DFT results

Ni8GdSi3 [C2/c]
functional: PBE+U
max. atomic spin moment ms: 6.890 μB

K2CrAgBr6 [Fm-3m]
functional: PBEsol
max. atomic spin moment ms: 2.921 μB

ilmenite TiNiO3 [R-3], -1.2% uniaxial strain along [1-100]
functional: PBE
max. atomic spin moment ms: 1.526 μB
E_strain: 1.100 meV per atom
axial stress under uniaxial loading (tensile positive): -2.637 GPa
experimental value: unstrained TiNiO3 (ilmenite, R-3): ordered moment 2.25 μB (for Ni)

MnCdTe2 [P3m1]
functional: HSE03
remark: not the ground state
max. atomic spin moment ms: 4.520 μB

WCuO4 [P-1]
functional: HSE06
max. atomic spin moment ms: 0.759 μB
experimental value: ordered moment 0.67 μB (triclinic cuproscheelite, for Cu)

VAsBr, two-dimensional crystal
functional: MS2
max. atomic spin moment ms: 0.871 μB

Mn3NCl3 [Pm-3m], on the lattice of Mg3NCl3
functional: PW91+U
max. atomic spin moment ms: 4.617 μB

CrN [I4/mmm], +2.4% biaxial strain in the (100) plane
functional: SCAN
max. atomic spin moment ms: 2.595 μB
experimental value: unstrained CrN (orthorhombic, Pnma): ordered moment 2.4 μB (for Cr)